DFT results

Na₅NiSO₂ [P4/mmm, No. 123], +1% isotropic strain within the (100) plane by MACE-MPA-0 (machine-learned potential) => E(ε) − E(0) 0.956 meV per atom, direction-averaged in-plane stress σip (positive for tension) 0.749 GPa
Ga4C [P-43m], at 4 GPa by LDA+SOC => density of states within about 0.2 eV of the Fermi energy 0.310 states/eV per atom
Ru₂CoNi₂Si₁₀ [R3m, No. 160] by vdW-DF-C09 => density of states within about 0.4 eV of the Fermi energy 0.350 states/eV per atom
RhCuAl₄ [I422, No. 97], uniaxial strain ε = -2% along [001] by PBEsol (remark: doubtful: the run may have ended in a false, metastable or unconverged electronic or spin state) => length of lattice vector a 6.028 Å, crystal density 5.128 g/cm3, mean nearest-neighbour distance 2.528 Å, shortest bond length from Al to its first coordination sphere 2.570 Å, largest Al–ligand distance in the first coordination shell 3.196 Å, strain averaged over the two transverse directions 0.488 %
K₄PCl [R3̄m, No. 166] by LDA (remark: doubtful: it relaxed to a cell whose proportions differ from the given one's by over 8%; without LO-TO splitting) => highest optical phonon frequency at Γ 239 cm⁻¹
W₄N₃ [I4/mmm, No. 139] by PBEsol (remark: doubtful: it includes the strain energy of another functional's geometry) => ΔHf -0.09 eV/atom
InAlN₂ [P3m1, No. 156], +1% isotropic strain within the (0001) plane by PBE => atomic volume 13.4 Å³ per atom
KSrCO₃F [P6̄m2, No. 187], uniaxial strain ε = -0.75% along [0001] by PBEsol => length of lattice vector a 5.243 Å, lattice parameter c 4.660 Å, crystal density 3.079 g/cm3, mean nearest-neighbour distance 1.822 Å, shortest bond length from O to its first coordination sphere 1.298 Å, largest O–ligand distance in the first coordination shell 1.298 Å [expt.: unstrained KSrCO3F (P-6m2): a = 5.26, c = 4.696 Å]
GePb₄C₅ [R3m, No. 160] by optB88-vdW => density of states within about 0.2 eV of the Fermi energy 0.420 states/eV per atom
NiO2, sheet, -1.5% biaxial strain in its plane by PW91 => E(ε) − E(0) 6.437 meV per atom, average in-plane stress (tensile positive) -2.863 N/m
Ti₂TaVGe₂Si₆ [C2, No. 5], uniaxial strain ε = -1% along [010] by PBEsol => length of lattice vector a 8.564 Å, cell length b 8.150 Å, lattice parameter c 4.770 Å, crystal density 6.398 g/cm3, mean nearest-neighbour distance 2.524 Å, shortest bond length from Si to its first coordination sphere 2.491 Å
BiIn₃O₆ [R3, No. 146], +1.2% isotropic strain within the (112̄0) plane by PBE => conduction-band effective mass 0.94 m_0
AlCu [R3̄m, No. 166], +0.8% isotropic strain within the (101̄0) plane by PET-MAD-S 1.6 (machine-learned potential) => atomic volume 13.5 Å³ per atom [expt.: unstrained AlCu (C2/m): volume 14.03 Å³/atom (diffraction)]
SrPd2AsGe [I4mm] by PBEsol => ΔHf -0.78 eV/atom
LiLa₄CuO₈ [Cmmm, No. 65], uniaxial strain ε = +2.4% along [100] by PET-MAD-S 1.6 (machine-learned potential) => E(ε) − E(0) 3.739 meV per atom, uniaxial stress σ (positive in tension) 3.826 GPa
Ta2NbVO10 [Pm], +3% uniaxial strain along [100], other dimensions held by r2SCAN => E(ε) − E(0) 7.560 meV per atom, uniaxial stress σ (positive in tension) 5.761 GPa